When HfZrS2Se2 (P3m1) is calculated with HSE06 hybrid DFT, the theoretical band gap is 1.34 eV.
When Cr6Al2GaB6 (C2/m, no. 12) (+3% isotropic strain within the (100) plane) is calculated with PET-MAD-S 1.6 (machine-learned potential), the V/N is 9.7 Å^3/atom.
We ran SevenNet-0 (machine-learned potential) on HgCd5Se3Te3 (Pm) and found that its lowest ω_opt(Γ) (< 0 if imaginary) is 20.31 cm^-1.
We ran DFT (PBEsol) on Hf2TiVO8 (Pmm2, no. 25) (uniaxial strain ∥ [010]: +1.6%, transverse dimensions constant) and found that its net magnetization is 0.08 μB/atom.
When AuPd2InSn4 (P-3m1) is calculated with MACE-MPA-0 (machine-learned potential) (remark: without LO-TO splitting), the highest Γ-point phonon frequency is 177 cm^-1.
We ran r2SCAN meta-GGA on CoPtPd2Si5 (P3m1) (-1.5% uniaxial strain along [0001]) and found that its a is 3.758 Å, its lattice constant c is 11.17 Å, its crystallographic density Dx is 7.379 g cm⁻³, its ⟨dNN⟩ is 2.342 Å, its distance from cobalt to the closest atom in its first coordination shell is 2.142 Å and its d_max from Co to its first coordination shell is 2.636 Å.
When COTe (R3m, no. 160) is calculated with HSE06+D3, the theoretical band gap is 3.98 eV.
When FePd3B4 (Pmm2, no. 25) is calculated with DFT-LDA, the net magnetization is 0.08 μB/atom.
We ran DFT-LDA on C8H4N2Se2 (P21/c) (on the lattice of C8H4N2S2) and found that its directionally averaged hole effective mass (harmonic mean) is 2.760 m0.
We ran r²SCAN+rVV10 on PdAu2InBi (P3m1, no. 156) and found that its V/N is 24.0 Å^3/atom.
We ran HSE06 hybrid DFT on Al4P3As (R3m) (remark: doubtful: it includes the strain energy of another functional's geometry) and found that its E_f is -0.70 eV/atom.
We ran DFT (PBEsol) on Ti4CrMoNi2 (P4/mmm, no. 123) and found that its c33 is 284.7 GPa, its c44 is 53.87 GPa, its Voigt-Reuss-Hill Poisson ratio ν_VRH is 0.347, its polycrystalline longitudinal elastic wave velocity vl is 6.107 km s⁻¹, its polycrystalline shear wave velocity is 2.957 km s⁻¹ and its Debye temperature ΘD from the average sound velocity is 413.0 K.
When beta-MoB (Cmcm) is calculated with PBEsol+DMFT, the largest screened d-shell local moment in the paramagnetic phase is 0.088 Bohr magnetons, the maximum short-time (τ = 0) d-shell moment is 1.718 Bohr magnetons and the mass enhancement factor is 1.085.
We ran TM on Nb2Rh3 (I4/mmm) (remark: doubtful: it includes the strain energy of another functional's geometry) and found that its E_f is -0.35 eV/atom.
We ran DFT (PBEsol) on Mn2PdNi3 (P2/m) and found that its V/N is 12.0 Å^3/atom.
As measured, C26H10F2N4S2 (P-1) has a = 7.163, b = 7.947, c = 9.111 Å (single crystal, 294 K, single-crystal X-ray diffraction, on the paper's own axes). We ran HSE06+D3 on C26H10F2N4S2 (P-1, no. 2) and found that its a is 7.213 Å, its b is 7.864 Å, its lattice constant c is 9.038 Å, its crystallographic density Dx is 1.577 g cm⁻³, its ⟨dNN⟩ is 1.216 Å and its distance from hydrogen to the closest atom in its first coordination shell is 1.080 Å.